Calculated properties

1. ZrHfN2 (space group Pmmn): DFT-r2SCAN cell volume per atom 11.8 Å³/atom
2. WSTe (space group R3m, rhombohedral), at 1.5 GPa: RS-DDH computed smallest valence-to-conduction band gap at the same k-point 1.893 eV
3. In3RhMg2 (space group R-3m, rhombohedral): PET-MAD-S 1.6 (machine-learned potential) cell volume per atom 20.8 Å³/atom
4. SnS (space group P21/m): r2SCAN+rVV10 cell volume per atom 24.2 Å³/atom; vs measured: SnS (Pnma): volume = 24.31 Å³/atom (diffraction)
5. Ni5CuB6 (space group Cm, monoclinic): DFT-HSE06 cell volume per atom 8.8 Å³/atom
6. SnAgCuY2 (space group Amm2, orthorhombic), at 6 GPa: r2SCAN+SOC D(E) averaged from about 0.2 eV below to about 0.2 eV above EF 0.660 states/eV per atom
7. Cd3ZnSSe2Te (space group Cm, monoclinic): DFT-HSE06 formation enthalpy -0.72 eV/atom
8. silicon carbide (space group Cm, monoclinic), at 3 GPa: PET-OMAD-S (machine-learned potential) min. optical phonon freq. at Γ (imag. as negative) 228.7 cm⁻¹
9. Ga2B2As2PSb (space group P2, monoclinic): optPBE-vdW computed band gap Eg 0.00 eV
10. SnSi3Ge2N8 (space group Pm, monoclinic): DFT-r2SCAN average high-frequency dielectric constant 4.544, long-wavelength index of refraction (isotropic average) 2.132
11. MnAs2 (space group Pnnm, orthorhombic): optB86b-vdW net magnetization 0.33 μB/atom
12. PtSnTiS6 (space group R3, rhombohedral), +2.4% biaxial strain in the (0001) plane, other dimensions held: HSEsol+SOC computed smallest valence-to-conduction band gap at the same k-point 1.581 eV